With DFT-r2SCAN, we obtain for SrLaScSiO₆ (F-43m) a bulk modulus B0 of 198 GPa.

With DFT-r2SCAN, we obtain for ordered CaMg₀.₅Cd₀.₅ZrTiO₆ (P4₂) a bulk modulus B0 of 186 GPa.

Calculations on Al₁₃Ti₃O₂₁ (P-3) with DFT-r2SCAN yield a bulk modulus B0 of 237 GPa.

With DFT-r2SCAN, we obtain for HfSi (I4₁/amd) a bulk modulus B0 of 161 GPa.

With DFT-r2SCAN, we obtain for Ti₃Zn (Pm-3m) a bulk modulus B0 of 108 GPa.

Calculations on PbY₂HfTa₂O₁₂ (P2/c) with DFT-r2SCAN yield a bulk modulus B0 of 118 GPa.

Calculations on DyAl₂Si (Cmcm) with DFT-r2SCAN yield a bulk modulus B0 of 89 GPa.

With DFT-r2SCAN, we obtain for V₅CuB₆ (Pmmn) a bulk modulus B0 of 268 GPa.

With r²SCAN+rVV10, we obtain for Al₂Si₈C₉O (P3m1) a bulk modulus B0 of 210 GPa.

Calculations on orthorhombic CrB with DFT-r2SCAN yield a bulk modulus B0 of 284 GPa. In experiments on it, the bulk modulus is 269 GPa (powder, X-ray diffraction under hydrostatic compression).

Calculations on Cu3Si (P63/mmc) with DFT-r2SCAN yield a bulk modulus B0 of 165 GPa.

Calculations on α-PbO2-type SnO2 (Pbcn) with DFT-r2SCAN yield a bulk modulus B0 of 200 GPa. Experimentally, it has a bulk modulus of 208 GPa (powder, X-ray diffraction in a diamond anvil cell).

Calculations on Zn20O19 (Pm) with DFT-r2SCAN yield a bulk modulus B0 of 137 GPa.

Calculations on Mn₂Fe₃Si (R-3m) with DFT-r2SCAN yield a bulk modulus B0 of 130 GPa.

Calculations on LuB₃ (Pmc2₁) with DFT-r2SCAN yield a bulk modulus B0 of 174 GPa.

Calculations on V₅B₆ (Pmma) with DFT-r2SCAN yield a bulk modulus B0 of 290 GPa.